Calculated properties

| formula | space group | expt. | method | remark | static permittivity |
|---|---|---|---|---|---|
| TbMnO3 | Pnma | static permittivity 20.27 (single crystal, along c, 300 K, infrared reflectivity) | r2SCAN+D3, with HSE06's ε∞ | - | 16.9 |
| BiTaO4 | Pnna | BiTaO4 (phase not stated): static permittivity 43.5 (ceramic, microwave frequency) | GGA-PBE | - | 53.1 |
| orthoferrite ytterbium ferrite | - | - | HSE06+D3 | - | 26.0 |
| livingstonite (HgSb<sub>4</sub>S<sub>8</sub>) | - | static permittivity 27 (livingstonite, in the basal plane, 295 K, at microwave frequency) | r2SCAN+D4 | - | 71.2 |
| beryl (Be<sub>3</sub>Al<sub>2</sub>Si<sub>6</sub>O<sub>18</sub>) | - | static permittivity 6.75 (beryl) | PBE+D3 | - | 5.5 |
| aragonite CaCO3 | Pnma | static permittivity 8.67 (aragonite, at 1 MHz) | HSEsol | - | 9.2 |
| lithium gallate | Pna2<sub>1</sub>, No. 33 | static permittivity 8.5 (for longitudinal-wave transducer element) | r2SCANh | - | 6.5 |
| VMgLiO<sub>4</sub> | Cmcm, No. 63 | static permittivity 9.1 (microwave dielectric measurement) | HSEsol | - | 8.9 |
| Cs<sub>2</sub>W<sub>3</sub>O<sub>12</sub>Te | P6<sub>3</sub>, No. 173 | - | RPBE | it relaxed far from the starting structure | 21.5 |
| tetragonal spinel lithium zinc niobate | - | static permittivity 15.6 (powder, microwave dielectric measurement) | DFT-LDA | - | 16.2 |
| MgO | Fm-3m | static permittivity 9.8 (periclase) | RPBE | - | 12.0 |
| double perovskite NbAlCa<sub>2</sub>O<sub>6</sub> | - | static permittivity 27 (ceramic, at 7.02 GHz) | r2SCAN meta-GGA | - | 23.4 |